Simulation summary

Compound & Symmetry & experiment & Theory & Volume [Å³/atom] \\
\hline
Cs$_{2}$CdIBr$_{3}$ & P2$_{1}$/m & - & r²SCAN & 44.2 \\
Tb$_{2}$IrAl$_{4}$Si$_{2}$ & I4/mmm & - & GGA-PBE & 19.1 \\
LuHfO$_{2}$N & Pnma & - & r2SCAN+rVV10 & 11.4 \\
MnBr$_{2}$ & Pn$\bar{3}$m & - & r2SCAN+U+rVV10 & 31.8 \\
LiBeN & Pnma & LiBeN (P21/c): volume = 8.58 Å³/atom (diffraction) & r2SCAN+rVV10 & 6.9 \\
Cu$_{4}$NiO$_{5}$ & C2/m & - & r²SCAN & 9.8 \\
Cs$_{3}$GaICl$_{5}$ & F$\bar{4}$3m & - & GGA-PBE & 40.4 \\
Cr2OsO6 & P42/mnm & - & r2SCAN+rVV10 & 9.9 \\